formula & space group & expt. & theory & result \\
\hline
BaSbSe2F & No. 2 & volume = 26.88 Å³/atom (293 K, diffraction) & r2SCAN+rVV10 & volume 27.1 Å³/atom \\
CaMg2Bi2 & P-3m1 & - & DFT-r2SCAN & electronic permittivity by r2SCAN 10.80 \\